First-principles data

We ran r²SCAN on Hf substituting for Ca in CaLaAl2Si2 [P-3m1] (1 in 4) and found that its cell parameter a is 4.190 Å, its cell length c is 8.587 Å, its average distance from the dopant site to its 12 nearest neighbors is 3.124 Å and its lattice volume change on a per-atom basis is -4.252 %.
We ran r²SCAN on intermetallic Mg₁₀Zn₃Ga₃ [P6̄2m] and found that its cell parameter a is 7.966 Å and its cell length c is 5.673 Å.
We ran PBEsol on Cd2HgS2Se [Cmc21] and found that its cell parameter a is 12.59 Å, its b lattice parameter is 7.271 Å, its cell length c is 6.850 Å, its density is 6.020 g/cm3, its average nearest-neighbour interatomic distance is 2.549 Å and its average distance between Hg and its 4 nearest neighbours is 2.603 Å.
We ran r²SCAN on an Au dopant on a Ru site in intermetallic RuRh₂Pd [P4/mmm] (1/8 substitution) and found that its cell parameter a is 2.705 Å, its cell length c is 7.695 Å, its average distance from the dopant site to its 12 nearest neighbors is 2.716 Å and its lattice volume change on a per-atom basis is 0.878 %.
We ran PBEsol on LaSc2Rh9 [C2/m] and found that its cell parameter a is 8.927 Å, its b lattice parameter is 5.163 Å, its cell length c is 9.035 Å, its density is 9.775 g/cm3, its average nearest-neighbour interatomic distance is 2.665 Å and its conventional unit cell angle β is 109.6 degrees.
When Co substituting for Cu in NbPd6Cu [P4/mmm] (1 in 4) is calculated with r²SCAN, the cell parameter a is 3.911 Å, the cell length c is 7.724 Å, the average distance from the dopant site to its 12 nearest neighbors is 2.752 Å and the lattice volume change on a per-atom basis is 0.129 %.
When the barium rhodium germanide BaRhGe₃ [I4mm] is calculated with r²SCAN, the cell parameter a is 4.540 Å, the cell length c is 10.30 Å, the density is 7.167 g/cm3, the average nearest-neighbour interatomic distance is 2.673 Å and the shortest nearest-neighbor distance is 2.501 Å. Experimentally, it has a = 4.524, c = 10.274 Å.
We ran r²SCAN on GeLaPtSi [P2₁/m] and found that its cell parameter a is 4.355 Å, its b lattice parameter is 4.342 Å and its cell length c is 8.883 Å.